Ta2TiC3 in No. 129 | WC | computed energy gap 0.00 eV
Cu2SiO4 in No. 122, ε_biax = -0.8% in the (001) plane | PET-OMat-S (machine-learned potential) (remark: without LO-TO splitting) | highest phonon wavenumber at q = 0 (without LO–TO splitting) 854 1/cm
Mg2In3GaO8 in No. 166, -3.6% biaxial strain in (11-20), no Poisson relaxation | r2SCAN meta-GGA (remark: without LO-TO splitting) | highest phonon wavenumber at q = 0 (without LO–TO splitting) 694 1/cm
MgZn2O3 in No. 139 | DD-RSH-CAM | computed energy gap 4.75 eV; vs expt.: MgZn2O3 (alloy, P63mc): band gap = 3.99 eV (film, optical transmission)
CaMg2S3 in P-3m1 | OFR2 | heat of formation -1.79 eV atom⁻¹
PbGe9Si2 in P3m1 | DFT-LDA | near-Fermi-level density of states (DOS, window half-width ≈ 0.4 eV) 0.154 states/eV per atom
NbPtAg4 in No. 216, at the lattice parameters of NbPtCu4 | r2SCAN meta-GGA | lowest ω_opt(Γ) (< 0 if imaginary) -73.67 1/cm
Sr2Ir3Rh in R-3m | PET-OMat-S (machine-learned potential) | bulk modulus B_0 133 GPa
CaPtAs2O8 in No. 12, ε_biax = -1% in the (001) plane | vdW-DF3-opt1 | energy relative to the unstrained structure 1.086 meV per atom | mean in-plane stress (negative in compression) -1.137 GPa
HfZrTa2N2 in Imma | HSEsol | computed energy gap 0.00 eV
α-NiS in No. 194 | DFT-LDA | near-Fermi-level density of states (DOS, window half-width ≈ 0.2 eV) 0.613 states/eV per atom | average Fermi velocity 3.660 10⁵ m/s | ΔE relative to R3m 95.70 meV per atom
InGa5AlP7 in No. 160 | PET-OMat-S (machine-learned potential) | atomic volume 21.6 Å³ per atom
AgGa3As2Se2 in No. 115 | r2SCAN meta-GGA | elastic Debye temperature θ_D 262.7 K
CsK2LaI6 in No. 146 | GGA-PBEsol | mean high-frequency relative permittivity 3.140 | n_∞ (orientational average) 1.772 | optical birefringence (extraordinary minus ordinary) 0.012
YZnSn2 in No. 129 | MACE-MPA-0 (machine-learned potential) | lowest ω_opt(Γ) (< 0 if imaginary) 48.09 1/cm
BI3 in No. 176 | DFT-LDA (remark: without LO-TO splitting) | highest phonon wavenumber at q = 0 (without LO–TO splitting) 697 1/cm
TiMoN in No. 129 | r2SCAN+SOC | atomic volume 11.8 Å³ per atom
CdZnSi2As4 in No. 82, ε_biax = +2% in the (100) plane | PET-MAD-S 1.6 (machine-learned potential) | lowest ω_opt(Γ) (< 0 if imaginary) 64.66 1/cm
CaPd2GeAs in No. 42 | PET-MAD-S 1.6 (machine-learned potential) | highest Γ-point phonon frequency of the simulation cell 224.1 1/cm
TiW2 in I4/mmm | GGA-PBEsol | atomic volume 15.6 Å³ per atom
Ba3Sc2S6 in No. 139, at the lattice parameters of Ba3Lu2S6 | GGA-PBEsol | lowest ω_opt(Γ) (< 0 if imaginary) 36.13 1/cm
SrNiAu2 in No. 160 | PET-OMat-S (machine-learned potential) (remark: without LO-TO splitting) | highest phonon wavenumber at q = 0 (without LO–TO splitting) 187 1/cm
Cu2Zn3O5 in No. 160 | HSEsol | computed energy gap 0.00 eV
MgSnO3 in P21/m | rVV10 (remark: without LO-TO splitting) | highest phonon wavenumber at q = 0 (without LO–TO splitting) 707 1/cm
CrPd3 in No. 221, at the lattice parameters of CrRh3 | PET-OMat-S (machine-learned potential) | lowest ω_opt(Γ) (< 0 if imaginary) 171.0 1/cm
Ag2SiTeO6 in No. 146 | RS-DDH+SOC | computed energy gap 3.12 eV
InGaNBi in No. 31 | PET-OMat-S (machine-learned potential) | G_H 21.63 GPa | Hill-averaged Young's modulus 57.58 GPa | isotropic Poisson ratio (VRH) 0.331 | polycrystalline longitudinal sound velocity 3.417 km/s | transverse elastic wave velocity in the polycrystal 1.718 km/s | elastic Debye temperature θ_D 201.5 K
Ca6TiS8 in No. 225 | GGA-PBEsol (remark: doubtful) | conduction-band effective mass 1.25 mₑ
NbW4Mo in No. 12, under uniaxial strain of -1.5% in the [010] direction | vdW-DF2 | atomic volume 17.2 Å³ per atom
Sc2Au3In2 in R-3m, on the lattice of Sc2Rh3In2 | HSE06 hybrid DFT | near-Fermi-level density of states (DOS, window half-width ≈ 0.2 eV) 0.449 states/eV per atom
TaWRu4Ir2 in No. 12 | HSE06 hybrid DFT | near-Fermi-level density of states (DOS, window half-width ≈ 0.2 eV) 0.621 states/eV per atom
LaAu2Si2 in No. 139 | GGA-PBEsol | near-Fermi-level density of states (DOS, window half-width ≈ 0.2 eV) 0.265 states/eV per atom